vdW-DF gives rock-salt scandium nitride (Fm-3m, cubic) (remark: without LO-TO splitting) a top optical phonon of 260 cm-1. In experiments on ScN (Fm-3m), the highest zone-centre phonon is 340.7 cm⁻¹ (film, spectroscopic ellipsometry). rVV10 predicts that monoclinic C10H8I2N2Pt (C2/c, monoclinic) has a volume of 13 Å³/atom. In the lab, it shows a volume of 13.24 Å³/atom (295 K, diffraction). PBEsol predicts that monoclinic InAl7As7P (Cm, monoclinic) (ε_biax = -1.5% in the (100) plane) has a hole mass (harmonic mean over directions) of 0.256 m_e, an energy relative to the unstrained cell of 5.257 meV/atom and a mean in-plane stress, positive in tension of -2.427 GPa. HSE06 gives Hf2TiSiC4 (P3m1) (P3m1 order with 20% unlike pairs) a volume of 14 Å³/atom. PBEsol gives cubic CsNa2Sb (Fm-3m, cubic) an elastic constant C44 of 7.40 GPa, a Poisson's ratio (Hill average) of 0.283, a longitudinal speed of sound in a polycrystal of 2.870 km/s, a transverse speed of sound in a polycrystal of 1.580 km/s and an elastic Debye temperature of 165.3 K. PBEsol gives monoclinic Ba2BiTaO6 (C2/m, monoclinic) a calculated band gap of 2.3 eV. Experiment gives Ba2BiTaO6 (R-3) a band gap of 3.2 eV (film, 40 nm, optical absorption). r2SCAN gives Al3Cu7 (Cm) a volume of 12 Å³/atom. HSE06 gives cubic SrPtF6 (Fm-3m, cubic) (ε_biax = +4.5% in the (001) plane) a calculated smallest direct gap of 4.742 eV, an energy relative to the unstrained cell of 26.00 meV/atom and a mean in-plane stress, positive in tension of 4.147 GPa. rev-vdW-DF2 predicts that HfZrSnTe6 (P3m1) (+1.6% biaxial strain in the (11-20) plane) has a density of states within about 0.2 eV of the Fermi level of 0.340 states/eV per atom, an energy relative to the unstrained cell of 2.454 meV/atom and a mean in-plane stress, positive in tension of 0.789 GPa. SevenNet-0 (machine-learned potential) predicts that Sr8Ir4CoPt3 (R3m) has a volume of 35 Å³/atom. EAM (force field) predicts that tetragonal WMo2Ni2 (I4mm, tetragonal) (remark: doubtful: it relaxed to a cell whose proportions differ from the given one's by over 8%) has a volume of 14 Å³/atom. RPA@r2SCAN gives PSO (I4/mmm) an energy of formation of -0.1 eV/atom. r2SCAN gives tetragonal SiTe2 (silicon ditelluride) (I4/mcm, tetragonal) (P = 4.5 GPa) a volume of 25 Å³/atom. DD-r2SCANH gives orthorhombic Al3N2As (Cmc2_1, orthorhombic) (ε_biax = +0.75% in the (001) plane) a calculated band gap of 3.1 eV. HSE06 predicts that tetragonal CaZrNb2O8 (I-4m2, tetragonal) has a calculated band gap of 4.8 eV. SevenNet-l3i5 (machine-learned potential) gives monoclinic Sr3Pd3Ga2Sn (Cm, monoclinic) an energy of formation of -0.7 eV/atom.